{"formula": "La₂TiO₅", "sg": "Pnma", "xc": "HSE06", "calculated minimum vertical gap between the valence and conduction bands [eV]": 5.26, "calculated E_gap with SO coupling [eV]": 5.12}
{"formula": "NiC₈O₂N₆H₁₂S₂", "sg": "P2₁/c", "xc": "HSE06", "calculated minimum vertical gap between the valence and conduction bands [eV]": 5.31}
{"formula": "HgIn4Se3", "sg": "Pmn21", "xc": "HSEsol", "calculated minimum vertical gap between the valence and conduction bands [eV]": 0.24, "density [g/cm3]": 5.85, "signed distance to the hull of all other phases (positive above) [meV atom⁻¹]": 117}
{"formula": "Bi₂MgTe₄", "sg": "R-3m", "xc": "HSE06", "calculated minimum vertical gap between the valence and conduction bands [eV]": 1.01, "calculated E_gap with SO coupling [eV]": 0.12}
{"formula": "Ba₂InO₃Cl", "sg": "P4/nmm", "xc": "HSE06", "calculated minimum vertical gap between the valence and conduction bands [eV]": 4.09, "calculated E_gap with SO coupling [eV]": 3.39}
{"formula": "InGaBr₄", "sg": "P2/c", "xc": "HSE06", "calculated minimum vertical gap between the valence and conduction bands [eV]": 3.64}
{"formula": "ThGeO4", "sg": "I41/amd", "experiment": "density = 7.08 g/cm³ (zircon (β), directly measured density)", "xc": "HSE06", "calculated minimum vertical gap between the valence and conduction bands [eV]": 6.01, "density [g/cm3]": 7.13, "signed distance to the hull of all other phases (positive above) [meV atom⁻¹]": -33}
{"formula": "chalcopyrite MgGeAs₂", "xc": "HSEsol", "calculated minimum vertical gap between the valence and conduction bands [eV]": 1.57, "density [g/cm3]": 4.24, "signed distance to the hull of all other phases (positive above) [meV atom⁻¹]": 12}
{"formula": "BiAlSe₃", "sg": "P2₁/c", "xc": "HSE06+D3", "calculated minimum vertical gap between the valence and conduction bands [eV]": 2.14, "calculated E_gap with SO coupling [eV]": 1.47, "density [g/cm3]": 6.01, "signed distance to the hull of all other phases (positive above) [meV atom⁻¹]": 74}
{"formula": "AlTaO₄", "sg": "C2/m", "xc": "HSE06", "calculated minimum vertical gap between the valence and conduction bands [eV]": 6.08, "calculated E_gap with SO coupling [eV]": 5.75}
{"formula": "BaSiN₂", "sg": "Cmce", "experiment": "optical gap = 4.1 eV (roughly, at an unstated temperature)", "xc": "HSE06", "calculated minimum vertical gap between the valence and conduction bands [eV]": 4.28, "calculated E_gap with SO coupling [eV]": 4.13}
{"formula": "K3GdI6", "sg": "P21/c", "xc": "HSE06", "calculated minimum vertical gap between the valence and conduction bands [eV]": 4.21, "calculated E_gap with SO coupling [eV]": 3.78}